Calculated properties

rhombohedral SnSi$_{4}$C$_{5}$ (R3m, #160), +1.5% biaxial strain in the (0001) plane / DFT-HSE06 / calculated lowest direct bandgap: 3.469 eV
CuAu-ordered GaAlAs2 (P-4m2), +3% uniaxial strain along [100], other dimensions held / HSE06@PBE / calculated energy gap: 1.51 eV
BiSb$_{3}$Te$_{6}$, nanosheet, +1% biaxial strain in its plane / RPBE+D3 / hole eff. mass (directional harmonic avg.): 0.531 m₀
monoclinic W$_{4}$SeTe$_{7}$ (Pm, #6), -3% biaxial strain in the (001) plane / PBE+D3(BJ) / largest Se–ligand distance in the first coordination shell: 2.644 Å / strain along the (001) plane normal: 3.601 %
monoclinic Fe$_{9}$CoPt$_{2}$ (P2/m, #10), +2.4% shear strain between [001] and [010] / DFT-PBEsol / magnetization M: 2.22 μB per atom
tetragonal GaBSb$_{2}$ (P$\bar{4}$m2, #115) / DFT-r2SCAN / ΔE$_{f}$: 0.20 eV atom⁻¹
tetragonal Co$_{2}$HfSi$_{2}$ (I4/mmm, #139), -1.2% biaxial strain in the (001) plane / PET-OMat-S (machine-learned potential) / E$_{strain}$: 4.019 meV per atom / avg. in-plane stress (+ = tension): -4.050 GPa
Sr2BiNbTe6 (P-3m1) / DFT-PBEsol / theoretical density: 5.877 g/cm³ / mean nearest-neighbour (NN) spacing: 2.955 Å / unit cell dimension a: 7.377 Å / c-axis length: 7.450 Å / average distance from the Bi site to its 6 nearest neighbors: 3.048 Å
chalcopyrite CuBS$_{2}$ / DFT (LDA) / volume per atom: 13.5 Å^3/atom
Ge$_{4}$Te$_{3}$S, nanosheet, +0.8% biaxial strain in its plane / MS2 / conduction band minimum below the vacuum level: 3.51 eV
tetragonal Pb$_{2}$SeTe (P$\bar{4}$m2, #115) / DFT-r2SCAN / calculated lowest direct bandgap: 0.940 eV; vs experimental value: PbSe0.5Te0.5 (alloy, Fm-3m): band gap = 0.3 eV (300 K, optical gap)
orthorhombic Al$_{2}$V$_{3}$Mo$_{3}$ (Pmm2, #25) / DFT-PBE / mean density of states in a window of roughly ±0.2 eV centred on E$_{F}$: 1.012 states/eV per atom
monoclinic HfVO$_{4}$ (P2$_{1}$, #4), +3% biaxial strain in the (010) plane / DFT-PBE / mean density of states in a window of roughly ±0.4 eV centred on E$_{F}$: 0.354 states/eV per atom / spin polarization ratio near the Fermi energy: 97.60 % / maximum local spin moment: 0.762 μ_B / avg. in-plane stress (+ = tension): 6.691 GPa
monoclinic Ti$_{2}$VMoN$_{4}$ (Cm, #8), +2.4% biaxial strain in the (010) plane / PET-MAD-S 1.6 (machine-learned potential) / volume per atom: 9.7 Å^3/atom
tetragonal CaHfCd$_{6}$ (P4/mmm, #123), -1.6% uniaxial strain along [100] / DFT-PBEsol / mean density of states in a window of roughly ±0.2 eV centred on E$_{F}$: 0.572 states/eV per atom / E$_{strain}$: 2.067 meV per atom / uniaxial stress σ (positive in tension): -1.687 GPa
NaYC2O6 (C2), -1.6% uniaxial strain along [100] / HSE06@PBE / calculated energy gap: 6.86 eV
hexagonal NbC (P$\bar{6}$m2, #187) / DFT-PBE (remark: without LO-TO splitting) / highest phonon wavenumber at q = 0 (without LO–TO splitting): 484 cm-1; vs experimental value: NbC (Fm-3m): zone-centre TO phonon = 17 THz (zone-centre optical mode, TO and LO not distinguished)
B19 MoIr (Pmma), +1% uniaxial strain along [010] / SevenNet-0 (machine-learned potential) / E$_{strain}$: 1.066 meV per atom / uniaxial stress σ (positive in tension): 2.058 GPa
Si7C (C2/m), +2.25% biaxial strain in the (001) plane, other dimensions held / MACE-MPA-0 (machine-learned potential) / E$_{strain}$: 9.636 meV per atom / avg. in-plane stress (+ = tension): 3.710 GPa
orthorhombic Cu$_{6}$AlGe (Pmm2, #25), +2% biaxial strain in the (100) plane / DFT-PBEsol / mean density of states in a window of roughly ±0.2 eV centred on E$_{F}$: 0.285 states/eV per atom / E$_{strain}$: 7.427 meV per atom / avg. in-plane stress (+ = tension): 4.646 GPa
monoclinic ZrTi$_{3}$O$_{8}$ (Cm, #8), +2% biaxial strain in the (010) plane / CHGNet 0.3.0 (machine-learned potential) / E$_{strain}$: 5.843 meV per atom / avg. in-plane stress (+ = tension): 3.658 GPa
orthorhombic Ba$_{4}$MgZnAs$_{4}$ (I222, #23), -1.5% biaxial strain in the (001) plane / HSE06@PBE (remark: doubtful: the step to a band edge, which was taken from another method's bands, may not hold here) / calculated lowest direct bandgap: 1.366 eV
orthorhombic ZrNiSi$_{2}$ (Pmn2$_{1}$, #31), -3% uniaxial strain along [001] / PET-OMat-S (machine-learned potential) / E$_{strain}$: 5.620 meV per atom / uniaxial stress σ (positive in tension): -4.490 GPa
purple plague (AuAl$_{2}$), +1.6% uniaxial strain along [001] / PET-OMat-S (machine-learned potential) / E$_{strain}$: -0.207 meV per atom / uniaxial stress σ (positive in tension): -0.214 GPa